formula	space group	system	functional	result	experiment
Ti4Pt4PbSi3	I-42m	cell parameters taken from Ti4Pt4GeSi3	r²SCAN	mean distance to the nearest neighbour 2.494 Å; mean distance from the Pb site to its 4 nearest neighbours 2.684 Å	-
Rb2PdF3Br	Amm2	cell parameters taken from K2PdF3Br	GGA-PBEsol	mean distance to the nearest neighbour 2.236 Å; mean distance from the Rb site to its 6 nearest neighbours 2.755 Å	-
Sc2ZnSnO6	R3	under uniaxial strain of +2% in the [0001] direction, other dimensions fixed	r²SCAN	mean distance to the nearest neighbour 2.040 Å; shortest distance from Sn to its first shell of neighbours 2.036 Å; longest distance from Sn to its first shell of neighbours 2.144 Å	-
Nb2WCN2	Amm2	+3% shear strain between [010] and [001]	r²SCAN	mean distance to the nearest neighbour 2.194 Å; shortest distance from C to its first shell of neighbours 2.220 Å; longest distance from C to its first shell of neighbours 2.249 Å	-
Mg3Sc3Zn2Al	P-62m	on the lattice of Mg3Y3Zn2Al	r²SCAN	mean distance to the nearest neighbour 2.934 Å; mean distance from the Sc site to its 11 nearest neighbours 3.250 Å	-
HfRuIrAl	F-43m	cell parameters taken from TiRuIrAl	HSE	mean distance to the nearest neighbour 2.614 Å; mean distance from the Hf site to its 8 nearest neighbours 2.614 Å	-
Mg4HgSe2Te3	Imm2	cell parameters taken from Mg4MnSe2Te3	HSE	mean distance to the nearest neighbour 2.686 Å; mean distance from the Hg site to its 4 nearest neighbours 2.805 Å	-
Lu2Sn2O7	Fd-3m	-	r²SCAN	mean distance to the nearest neighbour 2.095 Å; lattice constant a 10.30 Å; mean distance from the Sn site to its 6 nearest neighbours 2.044 Å	a = 10.292 Å (experimental value quoted from Denisova et al.)
Mg3BN3	P63/mmc	+1.5% biaxial strain in the (0001) plane, other dimensions held	HSE	mean distance to the nearest neighbour 1.743 Å; shortest distance from N to its first shell of neighbours 1.339 Å; longest distance from N to its first shell of neighbours 2.071 Å	-
rock-salt InN	Fm-3m	strained +4.5% in shear between [110] and [001]	HSE	mean distance to the nearest neighbour 2.320 Å; shortest distance from N to its first shell of neighbours 2.320 Å; longest distance from N to its first shell of neighbours 2.320 Å	-
Mg2HgZnSe4	P3m1	cell parameters taken from Mg2HgZnS4	r²SCAN	mean distance to the nearest neighbour 2.427 Å; mean distance from the Se site to its 4 nearest neighbours 2.454 Å	-
Hg3CdSe2Te2	Pmm2	cell parameters taken from Hg3ZnSe2Te2	GGA-PBEsol	mean distance to the nearest neighbour 2.651 Å; mean distance from the Cd site to its 4 nearest neighbours 2.676 Å	-